Simulation summary

In<sub>3</sub>Ga<sub>2</sub>As<sub>5</sub> [C2], under biaxial strain of +2.4% in the (100) plane
functional: PET-OMat-S (machine-learned potential)
volume: 28 Å³/atom

NbMo<sub>2</sub>Se<sub>2</sub>Te<sub>4</sub> [P3m1]
functional: r²SCAN+rVV10
volume: 25 Å³/atom

Nb<sub>2</sub>PtCo<sub>3</sub> [R-3m], uniaxial [1-100] strain of +1%
functional: MACE-MPA-0 (machine-learned potential)
volume: 14 Å³/atom

Hf2SnV2Se10 [P-3m1]
functional: r²SCAN+rVV10
volume: 24 Å³/atom

inverse Heusler Mn2CoGe [F-43m]
functional: GGA-PBEsol
remark: doubtful
volume: 11 Å³/atom

Au<sub>3</sub>Cu<sub>3</sub>Sn<sub>2</sub> [Pmmm]
functional: r²SCAN
volume: 17 Å³/atom

C<sub>4</sub>O<sub>2</sub>Se<sub>4</sub> [P2<sub>1</sub>/c]
functional: HSE06+D3
volume: 20 Å³/atom

Cd5Zn2Se2Te5 [R3m], +0.8% uniaxial strain along [0001]
functional: GGA-PBEsol
volume: 31 Å³/atom

Ga<sub>4</sub>AlSb<sub>5</sub> [Cm], uniaxial [0001] strain of +1.5%
functional: GGA-PBEsol
remark: doubtful: it relaxed to a cell whose proportions differ from the given one's by over 8%
volume: 29 Å³/atom

HgMgSeTe [R3m]
functional: PET-OMat-S (machine-learned potential)
volume: 32 Å³/atom

EuMgSb [I4/mmm]
functional: r²SCAN
volume: 28 Å³/atom

C15 LaOs2 [Fd-3m]
functional: LDA
volume: 18 Å³/atom
measured: volume 19.29 Å³/atom (diffraction)